First-principles data

At the PBE level, SrPtZn (space group Ima2) shows a lattice constant a of 4.704 Å, a lattice constant b of 7.885 Å, a lattice constant c of 7.346 Å, a density of 8.487 g/cm³, a mean distance to the nearest neighbour of 2.760 Å and a shortest distance from Zn to its first shell of neighbours of 2.568 Å.

According to r²SCAN, Nb2CrSe4 (space group C2/m) (remark: doubtful) has a density of states within about 0.2 eV of the Fermi level of 0.782 states/eV per atom.

According to PBE, Mg3HgS3Se (space group Pm) has a calculated smallest direct gap of 1.493 eV.

At the revTPSS level, ordered Nb0.25Ta0.75Si (space group Pmmm) (P = 10 GPa) shows a density of states within about 0.2 eV of the Fermi level of 0.390 states/eV per atom.

According to PBE, Pb4MgSnTe6 (space group P-3m1) has an energy of formation of -0.45 eV/atom.

At the r²SCAN level, Sr2TiFeO6 (space group Fm-3m) shows a net moment of 0.40 μB/atom.

At the r²SCAN level, C-type yttrium(III) oxide (+1.2% (001) biaxial strain) shows a mean electron mass of 0.54 m_e.

At the PBEsol level, LiRhPtBi (space group F-43m) (P = 3 GPa) shows a lattice constant a of 6.344 Å, a density of 13.37 g/cm³, a mean distance to the nearest neighbour of 2.747 Å, a shortest distance from Li to its first shell of neighbours of 2.747 Å, a longest distance from Li to its first shell of neighbours of 2.747 Å and a change in volume of -2.172 %.

At the HSE06@PBE level, NaLaZr2O6 (space group Imm2) (+2.4% biaxial strain in the (001) plane) shows a calculated smallest direct gap of 5.740 eV.

In the lab, unstrained AlSb (sphalerite, F-43m) shows a density of 4.218 g/cm³. At the PBE level, wurtzite AlSb (space group P63mc) (+1% biaxial strain in the (10-10) plane) shows a lattice constant c of 7.306 Å, a density of 4.028 g/cm³, a mean distance to the nearest neighbour of 2.699 Å, a shortest distance from Al to its first shell of neighbours of 2.699 Å, a longest distance from Al to its first shell of neighbours of 2.726 Å and a strain normal to the (10-10) plane of -0.599 %.

According to PBE+D3(BJ), Cd4S2SeTe (space group P3m1) (P3m1 order with 30% unlike pairs) (remark: doubtful: it includes the strain energy of another functional's geometry) has an energy relative to the P3m1 order with 40% unlike pairs of -1.117 meV/atom.

In experiments on unstrained PbTiO3 (P4mm), the volume is 12.68 Å³/atom (298 K, diffraction). According to PBEsol, tetragonal perovskite lead titanium oxide (+2.4% (001) biaxial strain) has a volume of 12.6 Å³/atom.